First-principles data

Compound  Symmetry  Case  Method  Remark  Result  measured
Al1 B7 N6 P2  Pm, No. 6  -  DFT-LDA  doubtful: it includes the strain energy of another functional's geometry  formation energy -0.81 eV/atom  -
Co2 Ni3 Si10  R-3m, No. 166  -  DFT (PBEsol)  -  formation energy -0.54 eV/atom  -
Be1 Mg1 O2  P3m1, No. 156  under uniaxial strain of +1.5% in the [1-100] direction, other dimensions fixed  HSE06@PBE  -  theoretical band gap 6.19 eV  -
Al1 B3 P4  Imm2, No. 44  -  PBE+D3(BJ)  doubtful  density of states within about 0.2 eV of the Fermi level 0.050 states/eV per atom  -
Al1 Ga1 N1 P1  P3m1, No. 156  -  PET-OMAD-S (machine-learned potential)  -  lowest optical phonon at the zone centre (negative if imaginary) 63.22 cm⁻¹  -
Bi1 Sb1 Se3  -  2D slab, under an in-plane biaxial strain of +2%  DFT-LDA  -  ionization potential 5.78 eV  -
layered lithium niobite  -  -2.4% uniaxial strain parallel to [0001]  DFT (PBEsol)  -  mean transverse strain 0.209 %  -
C1 Ge3 Ru4  R3, No. 146  +1.5% uniaxial strain parallel to [0001]  DFT (PBE)  -  lattice constant a 7.047 Å; lattice constant c 7.825 Å; density 9.388 g/cm³; mean distance to the nearest neighbour 2.198 Å; shortest distance from C to its first shell of neighbours 2.052 Å; longest distance from C to its first shell of neighbours 2.148 Å  -
BaSrZr2O6  P4/mmm  -0.75% biaxial strain in the (001) plane  rigid-ion Morse (force field)  -  energy relative to the unstrained cell 2.330 meV/atom; mean in-plane stress, positive in tension -3.458 GPa  -
Ag1 As1 I1 Sb1  Pmc2<sub>1</sub>, No. 26  -  PET-OMAD-S (machine-learned potential)  doubtful: it relaxed to a cell whose proportions differ from the given one's by over 8%  shear modulus (Hill average) 7.52 GPa; Young's modulus (Hill average) 20.26 GPa; Poisson's ratio (Hill average) 0.346; longitudinal speed of sound in a polycrystal 2.187 km/s; transverse speed of sound in a polycrystal 1.060 km/s; elastic Debye temperature 118.6 K  -
delta-dinickel silicide  -  +0.5% uniaxial strain parallel to [001]  DFT (PBEsol)  -  lattice constant a 4.904 Å; lattice constant b 3.695 Å; lattice constant c 7.043 Å; density 7.571 g/cm³; mean distance to the nearest neighbour 2.301 Å; shortest distance from Ni to its first shell of neighbours 2.294 Å  Ni2Si (Pnma): a = 4.99, b = 3.72, c = 7.03 Å (diffraction, on the paper's own axes); unstrained Ni2Si (Pnma): density = 7.21 g/cm³ (290 K)
NbSSe  R3m  -0.8% biaxial strain in the (0001) plane  GFN1-xTB (tight binding)  -  volume 16.2 Å³/atom  -
Al1 B5 N6  R32, No. 155  -  PBE+D3(BJ)  -  theoretical band gap 3.77 eV  -
sodium fluoride (NaF)  Fm-3m, No. 225  keeping the AgF lattice  DFT (PBEsol)  -  theoretical band gap 5.43 eV  unstrained NaF (Fm-3m): band gap = 11.5 eV
Ba1 Hf2 O6 Pb1  Pmm2, No. 25  -  SevenNet-0 (machine-learned potential)  without LO-TO splitting  highest zone-center phonon 700 cm-1  -
moly disulfide (MoS<sub>2</sub>)  -  2D slab, under an in-plane biaxial strain of +2.4%  GLLB-SC  -  theoretical band gap 1.57 eV  -
Fe1 Ni1 Pd1 Pt1  Pmmm, No. 47  -  DFT (PBE)  -  lowest optical phonon at the zone centre (negative if imaginary) 111.5 cm⁻¹  -
O5 W1 Zr1  Pmm2, No. 25  at 10 GPa  DFT (PBE)  -  lattice constant a 3.772 Å; lattice constant b 7.439 Å; lattice constant c 6.273 Å; density 6.699 g/cm³; mean distance to the nearest neighbour 1.887 Å; shortest distance from Zr to its first shell of neighbours 1.952 Å  -
Au1 Cu1 Hf2 Si4  P-4m2, No. 115  +1.6% biaxial strain parallel to (110)  DFT (PBEsol)  -  volume 15.9 Å³/atom  -
hexagonal cadmium monosulfide  -  +1% biaxial strain parallel to (0001)  DFT (PBEsol)  doubtful  static dielectric constant 9.8  unstrained CdS (P63mc): static permittivity = 9.02 (300 K, for shear acoustic mode)
Ge3Si  P63mc  -2.4% biaxial strain in the (0001) plane  GFN1-xTB (tight binding)  -  volume 22.9 Å³/atom  -
Ba2 O6 Sn1 Ti1  P4/mmm, No. 123  shear strain of +1.5% between the [100] and [001] directions  DFT (PBE)  -  hole mass (harmonic mean over directions) 1.110 m_e; energy relative to the unstrained cell 1.009 meV/atom; shear stress 1.553 GPa  -
FeCo3PtNi3  P-4m2  +0.8% uniaxial strain along [001]  MACE-MPA-0 (machine-learned potential)  -  energy relative to the unstrained cell 0.412 meV/atom; uniaxial stress, positive in tension 1.426 GPa  -
Cu3 Sb4 V2  P6<sub>3</sub>/mmc, No. 194  -2.25% uniaxial strain parallel to [1-100]  r2SCAN meta-GGA  -  mean transverse strain 0.621 %  -
Ru1 W7  Im-3m, No. 229  +0.8% uniaxial strain parallel to [111]  DFT (PBEsol)  -  volume 15.5 Å³/atom  -
HfZrW2P4  Pmm2  -2.25% biaxial strain in the (010) plane  CHGNet 0.3.0 (machine-learned potential)  -  energy relative to the unstrained cell 8.065 meV/atom; mean in-plane stress, positive in tension -3.451 GPa  -
Ni2ReSn  Fm-3m  -  DFT (PBEsol)  -  formation energy 0.27 eV/atom  -
ordered BaZr<sub>0.5</sub>Ti<sub>0.5</sub>O<sub>3</sub>  P4/mmm, No. 123  -  DFT (PBE)  -  volume 14.2 Å³/atom  -
Pt1 S2 Se2 W1  C2/m, No. 12  -  rVV10  -  density of states within about 0.2 eV of the Fermi level 0.483 states/eV per atom  -
Cl4 Ni1 Pb1  C2/m, No. 12  -3% biaxial strain parallel to (100)  rev-vdW-DF2  -  largest spin moment on one atom 1.437 μB; energy relative to the unstrained cell 10.82 meV/atom; mean in-plane stress, positive in tension -2.308 GPa  -
Nb1 O1 S1  Cmmm, No. 65  at 3 GPa  DFT (PBE)  -  density of states within about 0.2 eV of the Fermi level 0.523 states/eV per atom  -
lead palladium oxide (PbPdO<sub>2</sub>)  Imma, No. 74  -  MACE-MPA-0 (machine-learned potential)  -  formation energy -0.93 eV/atom  -